HSE run on lead zirconate titanate 50/50 (Pmm2), +3% (001) biaxial strain (remark: doubtful: the cells may differ in a second way, such as a distortion that only some of them made, so their differences needn't come from the stated change) finished: calculated Eg (direct) = 3.944 eV
GGA-PBE run on Hf3TiO8 (C222), +2% biaxial strain in the (001) plane, other dimensions held finished: average nearest-neighbor distance = 2.043 Å, smallest first-neighbour distance of titanium = 2.000 Å, d_max from Ti to its first coordination shell = 2.076 Å
GGA-PBE run on CrFeBAs (Pmn21) finished: E_form = 0.07 eV atom⁻¹
GGA-PBE run on AlInB₂Sb₄ (P4̄m2), +2% (110) biaxial strain finished: a-axis length = 4.067 Å, cell parameter along the c axis = 24.87 Å, crystallographic density Dx = 5.256 g/cm³, average nearest-neighbor distance = 2.484 Å, smallest first-neighbour distance of indium = 2.819 Å, d_max from In to its first coordination shell = 2.821 Å
GGA-PBE run on rhombohedral cesium trichlorogermanate finished: hole effective mass mh* harmonically averaged over directions = 0.284 m_e
HSE run on CaAl2TiO6 (R32) finished: calculated band-gap energy = 3.50 eV
LDA (VWN) run on Fe2CoNi (R3m) finished: D(E) averaged from about 0.2 eV below to about 0.2 eV above EF = 1.346 states/eV per atom, mean Fermi velocity ⟨vF⟩ = 2.114 10⁵ m/s, near-EF spin polarization = -48.26 %, maximum spin magnetic moment on a single atom = 2.458 Bohr magnetons
r2SCAN+D3(BJ)-ATM run on SrHgPI (Pmm2) finished: volume per atom = 33.9 Å^3/atom
GGA-PBE run on Pt₅InAl (P4/mmm) finished: E_form = -0.47 eV atom⁻¹
revPBE+D3(BJ) run on GeSiO4 (I41md), +1% uniaxial strain along [110], other dimensions held finished: average electron effective mass = 0.33 m_e
PET-MAD-S 1.6 (machine-learned potential) run on WMoO₆ (P4mm), +0.75% (001) biaxial strain finished: lowest optical phonon frequency at Γ (imaginary shown as negative) = -214.5 cm⁻¹
HSE06@PBE run on In₆WO₁₂ (R3̄), -1.5% (0001) biaxial strain finished: calculated band-gap energy = 3.79 eV
PBE+D3(BJ) run on ReMoS₂Te₂ (P3m1), -2% (0001) biaxial strain finished: D(E) averaged from about 0.2 eV below to about 0.2 eV above EF = 0.395 states/eV per atom, E_strain = 9.542 meV/atom, average in-plane stress (σxx + σyy)/2 (tensile > 0) = -3.742 GPa
HSE run on zinc tungsten oxide, sheet, in-plane strain: -1%, biaxial finished: electron affinity χ = 3.69 eV
PET-OMAD-S+D3(BJ) (machine-learned potential) run on NaSbF6 (Fm-3m), -0.8% uniaxial strain along [110] finished: volume per atom = 18.2 Å^3/atom; vs experiment: unstrained NaSbF6 (Fm-3m): volume = 17.13 Å³/atom (diffraction)
PET-MAD-S 1.6 (machine-learned potential) run on W₄GaS₈ (F4̄3m) finished: E_form = -0.82 eV atom⁻¹